When Rb2Li2ZrTe4 (C222) is calculated with LDA, the orientationally averaged effective hole mass (harmonic average) is 0.545 m0.
We ran HSE on ScTiO (P4/nmm) (remark: without LO-TO splitting) and found that its highest phonon wavenumber at q = 0 (without LO–TO splitting) is 431 cm-1.
Experimentally, AlAs (F-43m) has a volume of 22.67 Å³/atom (diffraction). When aluminum arsenide (P42/mnm) is calculated with r²SCAN, the volume per atom is 24 A^3/atom.
Experiment gives unstrained NiGe (Pnma) a volume of 13.40 Å³/atom (diffraction). We ran MACE-MPA-0 (machine-learned potential) on MnP-type nickel germanide (+1.6% equibiaxial strain in (010)) and found that its volume per atom is 14 A^3/atom.
We ran AM05 on MgHg4Se2Te3 (R3m) (using the CdHg4Se2Te3 cell parameters) and found that its theoretical E_gap is 0.0 eV.
When arsenopyrite-type iridium pernitride (+2.4% equibiaxial strain in (010)) is calculated with HSE, the lowest zone-centre optic mode frequency (negative when imaginary) is 174.1 cm-1.
We ran r²SCAN on Pb2MgSnTe4 (P4mm) and found that its lowest zone-centre optic mode frequency (negative when imaginary) is -65.33 cm-1.
We ran MACE-MPA-0+D3(BJ) (machine-learned potential) on Sr2In2Si2PN5 (P1) and found that its bulk modulus is 89 GPa.